trigonal HfSeTe (space group P3m1), 2D sheet, number of layers: 2; vdW-DF-C09 (remark: doubtful); E_vac − EF: 4.96 eV
NiSbSe (space group P213), (001) surface, 12.1 Å film; DFT (r2SCAN); E_vac − EF: 4.70 eV
(100) CaBe2Ge2-type LaNi2As2 surface, d_slab = 4.2 Å; DFT-PBE; E_vac − EF: 3.81 eV
(010) orthorhombic Ti2GaSi surface (space group Pmc21), d_slab = 15.3 Å; DFT-PBE; E_vac − EF: 4.21 eV
(101) ThCr2Si2-type BaFe2As2 surface, d_slab = 3.8 Å; r2SCAN+rVV10 (remark: doubtful); E_vac − EF: 4.35 eV; vs measured: BaFe2As2 (122-type iron arsenide, I4/mmm): work function = 1.8 eV ((001) face, photoemission spectroscopy)
(11-20) trigonal TaMoCN surface (space group P3m1), d_slab = 8.8 Å; r2SCAN+SOC; E_vac − EF: 3.90 eV
(0001) trigonal FeCo2 surface (space group P-3m1), d_slab = 12.1 Å; DFT-PBEsol; E_vac − EF: 5.16 eV
ordered PtGe0.5Si0.5, (100) surface slab, ~7 Å thick, indexed on the ordered crystal's axes, outermost Ge replaced by Sn; DFT (LDA); E_vac − EF: 4.93 eV